According to LDA, a 2D slab of monoclinic HfS₄V (#10) (2 layers) has a net magnetization of 0.15 μB/atom.
At the LDA level, the (110) surface of WCoCuAl (P4mm) (5.9 Å film) shows a net magnetization of 0.12 μB/atom.
At the r²SCAN level, orthorhombic BCoNi (#46) shows a net magnetization of 0.50 μB/atom.
According to HSEsol, tetragonal Ce₂O₂Te (#139) has a net magnetization of 0.40 μB/atom.
At the WC level, a sheet of VBr3 shows a net magnetization of 0.50 μB/atom.
According to PBE, rhombohedral CuMn₃N (#166) (remark: not the ground state) has a net magnetization of 1.00 μB/atom.
According to PBEsol, L12 FePt₃ (#221) (remark: not the ground state) has a net magnetization of 1.02 μB/atom. When FePt3 (disordered fcc, Fm-3m) is measured, the saturation moment per atom is 1 μB (disordered by cold working, low temperature).
According to WC, a (101) film of NiFe (about 8 Å thick) has a net magnetization of 1.70 μB/atom.
At the revPBE level, the (100) surface of rutile VO2 (P42/mnm) (11.3 Å film) shows a net magnetization of 0.33 μB/atom.
At the vdW-DF2 level, Heusler Co₂MnSi shows a net magnetization of 1.25 μB/atom. In experiments on Co2MnSi (Fm-3m), the saturation moment per atom is 1.268 μB (L2_1 full Heusler, 4 K, neutron diffraction).
At the PBEsol level, orthorhombic CoNiPd₂ (110) (#25) (4.3 Å film) shows a net magnetization of 0.82 μB/atom.
At the LDA level, orthorhombic CoFe₂ (100) (#69) (4.2 Å film) shows a net magnetization of 2.41 μB/atom.